Computed values

r²SCAN gives Co2TiIn [P6_3/mmc, no. 194] a volume of 14.9 Å³/atom. r²SCAN predicts that Sr2Gd2O5 [P-3m1] has a volume of 15.6 Å³/atom. r²SCAN gives MgRu [C2221] a volume of 15.9 Å³/atom. r²SCAN+U gives Rb4AgCuAuF11 [P4_2/mmc, no. 131] a volume of 17.9 Å³/atom. r²SCAN+U predicts that Ca3ZnCoO6 [Cc, no. 9] has a volume of 12.2 Å³/atom. r²SCAN+U+rVV10 gives CoWO3(CO3) [Pc, no. 7] a volume of 10.6 Å³/atom. r²SCAN predicts that Au2Bi [Fd-3m, no. 227] has a volume of 21.5 Å³/atom. Experimentally, it has a volume of 20.87 Å³/atom (diffraction). r²SCAN gives Co3Pd [Pm-3m, no. 221] a volume of 12.0 Å³/atom. r²SCAN+U gives V2MoO5 [Cc, no. 9] a volume of 10.9 Å³/atom. r²SCAN gives Au2MoO4 [P42/mcm] a volume of 16.1 Å³/atom. r²SCAN gives InTaN [P-3, no. 147] a volume of 16.2 Å³/atom. r²SCAN+rVV10 gives marcasite-type NiSe2 [Pnnm] a volume of 18.4 Å³/atom. Experiment gives NiSe2 (Pa-3) a volume of 17.67 Å³/atom (diffraction).